Ta2Nb2WC5 (R-3m) / PBEsol (remark: doubtful: the k-mesh, or the interpolation on it, may be too coarse) / DOS within ~0.2 eV of E_F 0.368 states/eV per atom
TiGeSi (F222) / PBEsol / DOS within ~0.2 eV of E_F 0.375 states/eV per atom
PdSn4 (Ccce), at the lattice parameters of AuSn4 / LDA / DOS within ~0.2 eV of E_F 0.409 states/eV per atom
CuO (copper(II) oxide) (P42/mmc), uniaxial strain ∥ [110]: -2% / PBE / DOS within ~0.2 eV of E_F 0.565 states/eV per atom / average v_F 2.904 10⁵ m/s / strain energy E_s 0.413 meV atom⁻¹ / applied uniaxial stress (σ > 0 for tension) -0.574 GPa
Hf3Ge2 (P4/mbm), uniaxial strain ∥ [110]: +2.4% / PBE / DOS within ~0.2 eV of E_F 0.695 states/eV per atom
Ag2Cu3NiSn2 (Pm), biaxial ε_∥ = +3%, (100) plane / PBE / DOS within ~0.2 eV of E_F 0.368 states/eV per atom / average in-plane stress (tensile positive) 2.281 GPa
AgCu2Sn (Pmn21), biaxial ε_∥ = +0.5%, (001) plane / PBE+rVV10L / DOS within ~0.2 eV of E_F 0.285 states/eV per atom
Mn2Co3Ni3 (P-4m2), uniaxial strain ∥ [001]: +2% / TPSS / DOS within ~0.2 eV of E_F 1.320 states/eV per atom / spin polarization around the Fermi energy -0.94 % / highest spin moment of any atom 3.028 Bohr magnetons
ZrWC2 (P-6m2), +2% biaxial strain in the (0001) plane, other dimensions held / revPBE / DOS within ~0.2 eV of E_F 0.678 states/eV per atom / average v_F 2.836 10⁵ m/s / strain energy E_s 16.69 meV atom⁻¹ / average in-plane stress (tensile positive) 11.08 GPa
PtPd2NiSi4 (Pm) / PBEsol / DOS within ~0.2 eV of E_F 0.303 states/eV per atom
ZrNi4Ag (F-43m), at the lattice parameters of ZrNi4Zn / PBEsol / DOS within ~0.2 eV of E_F 0.626 states/eV per atom
AgAl (R-3m), +2.4% (0001) biaxial strain, out-of-plane dimension fixed / rSCAN / DOS within ~0.2 eV of E_F 0.324 states/eV per atom / average v_F 10.77 10⁵ m/s
NbIr3 (Pm-3m) / LDA / DOS within ~0.2 eV of E_F 0.415 states/eV per atom / average v_F 5.906 10⁵ m/s
Nb5C2N3 (C2/m) / PBE+SOC / DOS within ~0.2 eV of E_F 0.429 states/eV per atom
Hf3PtSi4 (Pm), at the lattice parameters of Ti3PtSi4 / PBEsol / DOS within ~0.2 eV of E_F 0.398 states/eV per atom
W3HfSi5 (Cm) / r2SCAN / DOS within ~0.2 eV of E_F 0.334 states/eV per atom
GeBi2I2 (R-3m), +2.4% biaxial strain in the (0001) plane / PBE+D3 (remark: doubtful) / DOS within ~0.2 eV of E_F 0.044 states/eV per atom
LaZn2Pt3 (Cmmm), uniaxial strain ∥ [010]: -0.8% / PBEsol (remark: doubtful: the k-mesh, or the interpolation on it, may be too coarse) / DOS within ~0.2 eV of E_F 0.530 states/eV per atom
CuNiAl3 (P3m1) / PBE / DOS within ~0.2 eV of E_F 0.203 states/eV per atom / Drude ħω_p (rms average over x, y and z) 5.633 eV / unscreened plasma energy in the basal plane 5.946 eV / ω_p ∥ c 4.950 eV / mean ρ_0 × λ over crystal directions 14.57 10⁻¹⁶ Ω m² / ρλ perpendicular to the c-axis 13.21 10⁻¹⁶ Ω m²
Sr2SnNbO6 (P4/mmm) / optB88-vdW / DOS within ~0.2 eV of E_F 0.307 states/eV per atom
Ta3Mo5 (Pmmm) / LDA / DOS within ~0.2 eV of E_F 0.553 states/eV per atom
hexagonal palladium silicide, biaxial ε_∥ = -1%, (0001) plane / r2SCAN / DOS within ~0.2 eV of E_F 0.206 states/eV per atom / strain energy E_s 1.510 meV atom⁻¹ / average in-plane stress (tensile positive) -1.936 GPa
A15 Cr3Ir, uniaxial strain ∥ [110]: +1.6% / r2SCAN / DOS within ~0.2 eV of E_F 1.444 states/eV per atom / strain energy E_s 2.545 meV atom⁻¹ / applied uniaxial stress (σ > 0 for tension) 4.098 GPa
ZrS2 (zirconium(IV) sulfide) (Fm-3m) / PBE (remark: doubtful) / DOS within ~0.2 eV of E_F 0.126 states/eV per atom
LuTiNbAl (Pmm2), on the lattice of LuHfNbAl / PBEsol / DOS within ~0.2 eV of E_F 1.380 states/eV per atom / average v_F 2.113 10⁵ m/s
Ga2AlBi3 (I-4m2) / revPBE (remark: doubtful) / DOS within ~0.2 eV of E_F 0.076 states/eV per atom
rock-salt manganese(II) telluride (Fm-3m) / PBE (remark: not the ground state) / DOS within ~0.2 eV of E_F 0.614 states/eV per atom / average v_F 5.362 10⁵ m/s / spin polarization around the Fermi energy -16.08 % / Voigt–Reuss–Hill shear modulus 29.37 GPa / polycrystalline Young's modulus (Hill) 72.37 GPa / elastic stiffness constant C11 102.1 GPa; vs expt.: MnTe (F-43m): Young's modulus 34 GPa (film, nanoindentation on the)
YSc (P-6m2), biaxial ε_∥ = -2.4%, (0001) plane / SCAN / DOS within ~0.2 eV of E_F 1.958 states/eV per atom / average v_F 2.311 10⁵ m/s / strain energy E_s 12.17 meV atom⁻¹ / average in-plane stress (tensile positive) -2.827 GPa
Mo2Nb2CN3 (P3m1), on the lattice of Mo2Ru2CN3 / TPSS / DOS within ~0.2 eV of E_F 0.321 states/eV per atom
TaSnSe4, sheet, uniaxial ε = +1.5% along the shortest lattice translation / PBEsol / DOS within ~0.2 eV of E_F 0.437 states/eV per atom / strain energy E_s 1.649 meV atom⁻¹ / in-plane uniaxial stress (+ tensile, − compressive) 0.765 N/m
FePt2Ni5 (P4/mmm), biaxial ε_∥ = +1.5%, (001) plane / r2SCAN / DOS within ~0.2 eV of E_F 0.920 states/eV per atom / spin polarization around the Fermi energy -67.20 % / highest spin moment of any atom 3.246 Bohr magnetons
AgInOTe (P3m1) / LDA / DOS within ~0.2 eV of E_F 0.444 states/eV per atom / average v_F 4.529 10⁵ m/s